First-principles data

hcp lanthanum metal, (0001) in-plane biaxial strain of +3%, no out-of-plane cell relaxation
functional: r²SCAN
computed electronic band gap: 0.00 eV
lab value: unstrained La (phase not stated): band gap = 0 eV (a metal, no gap)

AlCuN₂Rb [P4̄m2], (001) plane strained biaxially by +1.5%
functional: r²SCAN
computed electronic band gap: 0.00 eV

Si7Ge [P-43m]
functional: HSE06@PBE
computed electronic band gap: 0.96 eV

chalcopyrite MgSiP2 [I-42d], -0.8% uniaxial strain along [001]
functional: HSE06@PBE
computed electronic band gap: 1.89 eV
lab value: unstrained MgSiP2 (chalcopyrite, I-42d): band gap = 2.34 eV (UV-vis-NIR transmittance)

zinc monoxide [F4̄3m], ε_[111] = -1.5%, uniaxial
functional: GW (G₀W₀@LDA)
computed electronic band gap: 2.15 eV
lab value: unstrained ZnO (zinc blende, F-43m): band gap = 3.27 eV

CNTi₂ [Pmm2], ε_[010] = +0.8%, uniaxial
functional: PBE
computed electronic band gap: 0.00 eV

silver hydrogen difluoride [R3̄m], with the lattice vectors of NaHF₂
functional: GW (G₀W₀@PBE)
computed electronic band gap: 4.27 eV

wurtzite MgTe [P63mc]
functional: HSE06@PBE
computed electronic band gap: 3.28 eV
lab value: band gap = 3.49 eV (β, wurtzite, direct)

NbPtS₂Se₂ [Imm2]
functional: HSE06
computed electronic band gap: 0.00 eV

ordered Mo₀.₇₅W₀.₂₅Se₂ [Imm2], (010) plane strained biaxially by +3.6%
functional: LDA
computed electronic band gap: 0.48 eV

Ti4VCN4 [Immm], +0.8% biaxial strain in the (001) plane
functional: revPBE
computed electronic band gap: 0.00 eV

C₃GeSi₄ [Cm], shear strain of +2.4% between the [100] and [010] directions
functional: PBE
computed electronic band gap: 0.00 eV

FeWS3Se [P3m1], at 1.5 GPa
functional: LDA
computed electronic band gap: 0.00 eV

ordered Mg₀.₅Zn₀.₅O [Pm]
functional: HSEsol
computed electronic band gap: 3.38 eV
lab value: Mg0.5Zn0.5O (alloy): band gap = 4.5 eV (film, metastable solid solution)

Cd₃F₈Sr [Pm3̄m], under an applied pressure of 8 GPa
functional: GW (G₀W₀@PBE)
computed electronic band gap: 6.45 eV

BaCaOSe [P4/mmm], under an applied pressure of 1.5 GPa
functional: HSE06@PBE
computed electronic band gap: 3.20 eV

CCrHfSi [R3m]
functional: LDA
computed electronic band gap: 0.00 eV

C₄PbSi₃ [Cm]
functional: GFN1-xTB (tight binding)
computed electronic band gap: 2.53 eV

Au₃Cu₅O₄ [C2]
functional: mBJ
computed electronic band gap: 0.45 eV

luzonite AlGa3As4 [P-43m]
functional: HSE06
computed electronic band gap: 1.17 eV
lab value: Ga0.75Al0.25As (alloy, F-43m): band gap = 1.81 eV (film, 300 K, direct, reflectivity)

gallium monophosphide [R3̄m]
functional: PBE0@PBE
computed electronic band gap: 2.11 eV
lab value: GaP (zincblende, F-43m): band gap = 2.25 eV (300 K)

Ge₂SbV [R3m], (0001) plane strained biaxially by +1.2%
functional: LDA
computed electronic band gap: 0.00 eV

AgCoO2 [P4/mmm], at 16 GPa
functional: PBEsol
remark: not the ground state
computed electronic band gap: 0.00 eV

NbO₄W [P2₁/c], shear strain of +4.5% between the [010] and [001] directions
functional: PBE
computed electronic band gap: 0.00 eV

1T-HfS2 [P-3m1], +2% uniaxial strain along [1-100]
functional: GW (G₀W₀@LDA)
computed electronic band gap: 1.86 eV
lab value: unstrained HfS2 (P-3m1): band gap = 1.96 eV (indirect)

vacancy-ordered double perovskite cesium hexabromostannate(IV)
functional: LDA
computed electronic band gap: 0.66 eV

La₃N₅Sc₂ [C2/m], (001) plane strained biaxially by +1.5%
functional: PBEsol
computed electronic band gap: 0.00 eV

Mo2GeSi3 [Amm2]
functional: BLYP
computed electronic band gap: 0.00 eV

C₃Ge₄Pb₃Si₄ [R3m], with the lattice vectors of Sn₃Si₄C₃Ge₄
functional: LDA
computed electronic band gap: 0.00 eV

caesium manganese chloride [R3m]
functional: B3LYP
computed electronic band gap: 4.67 eV

AlCdInO₄ [R3m], with the lattice vectors of MgInAlO₄
functional: PBE0
computed electronic band gap: 3.75 eV

NiAl2 [Immm], -0.8% biaxial strain in the (001) plane
functional: PBE
computed electronic band gap: 0.00 eV